Calculated properties

- intermetallic Co<sub>3</sub>Ni in I4/mmm, tetragonal: PBEsol+SOC calculated E<sub>g</sub> 0.0 eV
- Fe<sub>2</sub>S<sub>6</sub>Te in P4<sub>2</sub>/mnm, tetragonal, at p = 15 GPa: AM05 magnetic moment per atom 0.3 μ_B/atom
- B<sub>3</sub>LiS<sub>5</sub> in P1, triclinic: PET-OMat-S (machine-learned potential) bulk modulus K 26 GPa
- C<sub>5</sub>GeSi<sub>10</sub> in P3m1, trigonal: vdW-DF3-opt2 (remark: doubtful: it includes the strain energy of another functional's geometry) formation energy per atom 0.6 eV/atom
- P<sub>4</sub>SSc<sub>6</sub>Se in C2, monoclinic: PET-MAD-S 1.6 (machine-learned potential) lowest ω<sub>opt</sub>(Γ) (< 0 if imaginary) 123.4 cm^-1
- ZrGe in Pnma, at 4 GPa: LDA N(E) within ~0.2 eV of E<sub>F</sub> 0.242 states/eV per atom
- cadmium tin copper selenide (Cd2SnCuSe4) in Imm2: HSE06 calculated E<sub>g</sub> 0.0 eV
- Ba2Ag2HfSe4S in Cm: HSE06 calculated E<sub>g</sub> 0.8 eV
- UIr3B2 in P6/mmm, +0.5% uniaxial strain along [0001]: r²SCAN N(E) within ~0.2 eV of E<sub>F</sub> 0.468 states/eV per atom, degree of spin polarisation around E<sub>F</sub> 50.64 %, largest atomic spin magnetic moment 2.102 μ_B, strain energy per atom 0.245 meV atom⁻¹, applied uniaxial stress (σ > 0 for tension) 1.494 GPa
- BaCaHgP2 in Cmc21: AM05 average electron effective mass 0.16 m_e
- In<sub>5</sub>N<sub>2</sub>Sb<sub>3</sub> in Immm, orthorhombic: r²SCAN (remark: doubtful: the cells may differ in a second way, such as a distortion that only some of them made, so their differences needn't come from the stated change) N(E) within ~0.2 eV of E<sub>F</sub> 0.233 states/eV per atom
- intermetallic PdAu<sub>6</sub>Al in P4/mmm, tetragonal: EAM (force field) Voigt–Reuss–Hill shear modulus 29.61 GPa, Young's modulus (Voigt–Reuss–Hill average) 83.39 GPa, c<sub>11</sub> 174.5 GPa, c<sub>12</sub> 139.9 GPa, c<sub>13</sub> 140.0 GPa, c<sub>33</sub> 172.8 GPa
- intermetallic LaCoSn<sub>6</sub> in P4/mmm, tetragonal: BEEF-vdW N(E) within ~0.2 eV of E<sub>F</sub> 0.872 states/eV per atom
- Y2Pt3PdGa2 in P3m1: PET-OMAD-S (machine-learned potential) formation energy per atom -1.0 eV/atom
- C6H5N3OS in P21: r2SCAN+D3(BJ) mean atomic volume 10 Å^3/atom [experimental value: volume 10.86 Å³/atom (diffraction)]
- intermetallic LaTiZr<sub>6</sub> in P-6m2, hexagonal: GGA-PBEsol N(E) within ~0.2 eV of E<sub>F</sub> 1.055 states/eV per atom
- intermetallic MnPd<sub>4</sub>CuGa<sub>2</sub> in P4/mmm, tetragonal, at p = 3 GPa: v2-sregTM magnetic moment per atom 0.0 μ_B/atom
- TaW2Cu in Fm-3m: LDA (remark: doubtful: it includes the strain energy of another functional's geometry) formation energy per atom 0.4 eV/atom
- Au2Al in C2/c: r²SCAN mean atomic volume 17 Å^3/atom
- CdSnAsSb in Cc, +2% uniaxial strain along [001], other dimensions held: mBJ (remark: doubtful: so small a gap may close between the k-points) calculated E<sub>g</sub> 0.1 eV
- intermetallic TiTaCu<sub>5</sub>Pt in Pmm2, orthorhombic, -2.4% isotropic strain within the (001) plane: EAM (force field) strain energy per atom 9.006 meV atom⁻¹, average in-plane stress (tensile positive) -4.611 GPa
- As<sub>3</sub>N<sub>5</sub> in C2/c, monoclinic, at p = 5 GPa: GGA-PBEsol hole effective mass (harmonic mean over directions) 0.895 m_e
- SmSnO (samarium tin oxide) in P4/nmm, tetragonal: HSE12s mean atomic volume 21 Å^3/atom
- Mo<sub>2</sub>In<sub>2</sub>C (molybdenum indium carbide) in P6<sub>3</sub>/mmc, hexagonal, +1% isotropic strain within the (0001) plane: MACE-MPA-0 (machine-learned potential) strain energy per atom 2.293 meV atom⁻¹, average in-plane stress (tensile positive) 2.190 GPa